First-principles data

Task: estimate the SevenNet-l3i5 (machine-learned potential) result for SrPbHf2O6 [P4/mmm] (remark: without LO-TO splitting).
Answer: maximum zone-center phonon frequency (no LO-TO splitting) 734 cm-1

Task: estimate the optB88-vdW result for ordered CdSe$_{0.5}$Te$_{0.5}$ [P-4m2, tetragonal] (+2% biaxial strain in the (001) plane) (remark: without LO-TO splitting).
Answer: maximum zone-center phonon frequency (no LO-TO splitting) 157 cm-1

Task: estimate the DFT (LDA) result for zinc-blende MgO (remark: without LO-TO splitting).
Answer: maximum zone-center phonon frequency (no LO-TO splitting) 522 cm-1
When MgO (rocksalt, Fm-3m) is measured, the highest zone-centre phonon is 396 cm⁻¹ (single crystal, 300 K, infrared spectroscopic ellipsometry).

Task: estimate the PBE+D4 result for AlN [Fm-3m, cubic] (+1.6% biaxial strain in the (111) plane, other dimensions held) (remark: without LO-TO splitting).
Answer: maximum zone-center phonon frequency (no LO-TO splitting) 443 cm-1
As measured, AlN (F-43m) has a highest zone-centre phonon of 646 cm⁻¹ (film, infrared spectroscopic ellipsometry).

Task: estimate the PET-OMat-S (machine-learned potential) result for B3 ZnO (-1.5% uniaxial strain along [111]) (remark: without LO-TO splitting).
Answer: maximum zone-center phonon frequency (no LO-TO splitting) 367 cm-1
Experimentally, ZnO (P63mc) has a highest zone-centre phonon of 552 cm⁻¹ (the silent B1 mode, at 10 K, by inelastic neutron scattering, on a single crystal).

Task: estimate the DFT-PBEsol result for ordered Ga$_{0.5}$Al$_{0.5}$As [R3m, rhombohedral] (-2.4% biaxial strain in the (0001) plane, other dimensions held) (remark: without LO-TO splitting).
Answer: maximum zone-center phonon frequency (no LO-TO splitting) 388 cm-1

Q: What does SevenNet-l3i5 (machine-learned potential) give for β-ThNi$_{2}$P$_{2}$ (remark: without LO-TO splitting)?
A: The maximum zone-center phonon frequency (no LO-TO splitting) is 338 cm-1.

Q: What does DFT-PBEsol give for hcp Co [P63/mmc] (remark: without LO-TO splitting)?
A: The maximum zone-center phonon frequency (no LO-TO splitting) is 269 cm-1.

Q: What does SevenNet-0+D3(BJ) (machine-learned potential) give for Cu$_{2}$InAlO$_{4}$ [C2/m, monoclinic] (remark: without LO-TO splitting)?
A: The maximum zone-center phonon frequency (no LO-TO splitting) is 686 cm-1.

Q: What does PW91 give for ordered Ti$_{0.5}$Zr$_{0.5}$O$_{2}$ [Cmmm, orthorhombic] (remark: without LO-TO splitting)?
A: The maximum zone-center phonon frequency (no LO-TO splitting) is 770 cm-1.
Experiment gives Ti0.5Zr0.5O2 (zirconium titanate, Zr/Ti disordered, Pbcn) a highest zone-centre phonon of 790 cm⁻¹ (powder, Raman spectroscopy).

Task: estimate the vdW-DF-cx result for beta-InSe (remark: without LO-TO splitting).
Answer: maximum zone-center phonon frequency (no LO-TO splitting) 228 cm-1
As measured, it has a highest zone-centre phonon of 226.7 cm⁻¹ (single crystal, Raman).

Q: What does DFT-r2SCAN give for L10 MnGa (at 9 GPa) (remark: without LO-TO splitting)?
A: The maximum zone-center phonon frequency (no LO-TO splitting) is 291 cm-1.

Task: estimate the DFT-PBEsol result for NaO$_{3}$Cl [P2$_{1}$/m, monoclinic] (remark: without LO-TO splitting).
Answer: maximum zone-center phonon frequency (no LO-TO splitting) 957 cm-1
Experimentally, NaO3Cl (P213) has a highest zone-centre phonon of 984 cm⁻¹ (Raman).

Q: What does WC give for V2MoRu [Fm-3m] (at 1.5 GPa) (remark: without LO-TO splitting)?
A: The maximum zone-center phonon frequency (no LO-TO splitting) is 258 cm-1.

Task: estimate the DFT (LDA) result for chalcopyrite CdGeAs$_{2}$ (+0.75% biaxial strain in the (001) plane) (remark: without LO-TO splitting).
Answer: maximum zone-center phonon frequency (no LO-TO splitting) 262 cm-1
In experiments on CdGeAs2 (I-42d), the highest zone-centre phonon is 274 cm⁻¹ (at room temperature, by Raman scattering, on a slice of an ingot).

Q: What does PET-MAD-S 1.6+D3(BJ) (machine-learned potential) give for InGa2As3 [P3m1] (+1.6% biaxial strain in the (10-10) plane, other dimensions held) (remark: without LO-TO splitting)?
A: The maximum zone-center phonon frequency (no LO-TO splitting) is 247 cm-1.

Task: estimate the DFT-PBEsol result for CdBe$_{4}$S$_{3}$Se$_{2}$ [R3m, rhombohedral] (remark: without LO-TO splitting).
Answer: maximum zone-center phonon frequency (no LO-TO splitting) 636 cm-1

Q: What does DFT-PBEsol give for ordered Nb$_{0.5}$Ta$_{0.5}$Mo [Fm-3m, cubic] (on the lattice of NbWMo2) (remark: without LO-TO splitting)?
A: The maximum zone-center phonon frequency (no LO-TO splitting) is 261 cm-1.

Q: What does vdW-DF-C09 give for Li$_{2}$Sn [Fm-3m, cubic] (remark: without LO-TO splitting)?
A: The maximum zone-center phonon frequency (no LO-TO splitting) is 305 cm-1.

Q: What does PET-MAD-S 1.6 (machine-learned potential) give for a sheet of WSSe (-1.6% biaxial strain in its plane) (remark: without LO-TO splitting)?
A: The maximum zone-center phonon frequency (no LO-TO splitting) is 406 cm-1.

Task: estimate the PET-MAD-S 1.6 (machine-learned potential) result for Cd$_{4}$SSe$_{2}$Te [Pm, monoclinic] (remark: without LO-TO splitting).
Answer: maximum zone-center phonon frequency (no LO-TO splitting) 250 cm-1

Task: estimate the revPBE+D3(BJ)-ATM result for B1 LaSb (+1.5% biaxial strain in the (001) plane, other dimensions held) (remark: without LO-TO splitting).
Answer: maximum zone-center phonon frequency (no LO-TO splitting) 132 cm-1

Task: estimate the PET-OMAD-S (machine-learned potential) result for Pt4GeSi3 [Pmc21] (remark: without LO-TO splitting).
Answer: maximum zone-center phonon frequency (no LO-TO splitting) 408 cm-1

Q: What does SevenNet-l3i5 (machine-learned potential) give for Ge$_{7}$C$_{3}$ [Imm2, orthorhombic] (remark: doubtful: it relaxed to a cell whose proportions differ from the given one's by over 8%; without LO-TO splitting)?
A: The maximum zone-center phonon frequency (no LO-TO splitting) is 570 cm-1.